Computed values

Zn₂Cd₂Mg₂Se₅S (C2) by r²SCAN → static dielectric constant 8.6
Zn₃Ti₂Hf (P4/mmm) by vdW-DF3-opt2 → E_form -0.22 eV/atom
WTaS₃Te (P3m1) by HSE06+D3(BJ) (remark: without LO-TO splitting) → ω_max(Γ) 414 cm⁻¹
R-Nb₂O₅, -1% uniaxial strain parallel to [010] by r²SCAN → atomic volume 14.0 Å³/atom [experiment: unstrained Nb2O5 (C2/m): volume = 14.64 Å³/atom (diffraction)]
MgCd2S3 (P-3m1), -1% biaxial strain in the (0001) plane by DFT-LDA → atomic volume 18.3 Å³/atom
Ga₄PAsSb₂ (P3m1) by PET-OMat-S (machine-learned potential) → c44 27.26 GPa, Voigt-Reuss-Hill Poisson ratio ν_VRH 0.254, empirically estimated Vickers hardness 4.649 GPa, longitudinal acoustic velocity (polycrystalline average) 4.323 km/s, polycrystalline shear wave velocity 2.483 km/s, Debye temperature (elastic) 276.7 K
Ga₂MgSiN₄ (I4̄2m), (001) biaxial strain, ε = -3% by DFT-LDA → computed smallest valence-to-conduction band gap at the same k-point 3.320 eV
BaSeS (Cmcm) by PET-OMAD-S+D3(BJ) (machine-learned potential) → atomic volume 27.4 Å³/atom
BaSrN2Cl (P-1) by DFT-LDA → D(E) averaged from about 0.4 eV below to about 0.4 eV above EF 0.418 states/eV per atom
ordered Si₀.₅Ge₀.₅ (Imm2), (001) biaxial strain, ε∥ = -2.4%, ε⊥ = 0 by r²SCAN (remark: without LO-TO splitting) → ω_max(Γ) 498 cm⁻¹ [experiment: Si0.5Ge0.5 (diamond-type random alloy, Fd-3m): highest zone-centre phonon = 490 cm⁻¹ (film, 300 K, Raman scattering)]
ThK₂Sb₂ (P3̄m1) by DFT-LDA → harmonic average of the effective mass of holes over crystal directions 0.450 m_e
Zn₅AlV₂ (C222) by HSE → magnetic moment per atom 0.63 μ_B/atom
Mg3Pt2In (P4/mmm) by r²SCAN → atomic volume 17.8 Å³/atom
Zn₂CdSSe₂ (I4̄m2), fixed MgZn₂SSe₂ cell by GGA-PBEsol (remark: without LO-TO splitting) → ω_max(Γ) 292 cm⁻¹
W₆TaTi (Amm2) by SG4 → atomic volume 15.9 Å³/atom
Ti3W (Immm) by HSEsol+SOC → D(E) averaged from about 0.2 eV below to about 0.2 eV above EF 0.791 states/eV per atom, average Fermi velocity 3.488 10⁵ m/s
ZrHfNbN3 (P3m1), -2.25% biaxial strain in the (0001) plane by r²SCAN → strain perpendicular to the (0001) plane 2.123 %
GaV₃C₂ (P6₃/mmc) by vdW-DF-cx → D(E) averaged from about 0.4 eV below to about 0.4 eV above EF 0.545 states/eV per atom
Cu₂Pd (I4/mmm) by GGA-PBEsol → in-plane ρλ product 10.45 10⁻¹⁶ Ω m², c-axis resistivity scaling figure of merit (ρ0λ) 8.877 10⁻¹⁶ Ω m²
chalcopyrite InAgTe₂ by PET-MAD-S 1.6 (machine-learned potential) → lowest zone-center optical phonon frequency (negative if imaginary) 27.14 cm⁻¹
Ca₂Sr₆N₄Se (R3m) by HSE → unit-cell parameter a 7.766 Å, c-axis lattice parameter 19.95 Å, density ρ 3.543 g cm⁻³, mean nearest-neighbour distance 2.567 Å, smallest first-neighbour distance of calcium 2.460 Å, maximum distance from Ca to its first-shell neighbors 2.685 Å
Au₄LiY (R3m) by PET-MAD-S 1.6 (machine-learned potential) → arithmetic mean of the Voigt and Reuss shear moduli 29.75 GPa, Young's modulus (Voigt–Reuss–Hill average) 80.96 GPa, c11 149.2 GPa, c12 90.15 GPa, c13 64.28 GPa, c33 141.2 GPa
In7NP6 (I-4m2) by DFT-LDA → atomic volume 23.3 Å³/atom
ordered In₁.₅Al₀.₅Se₃ (R3), fixed In₃AlS₆ cell by HSE12s+SOC → computed band gap 1.83 eV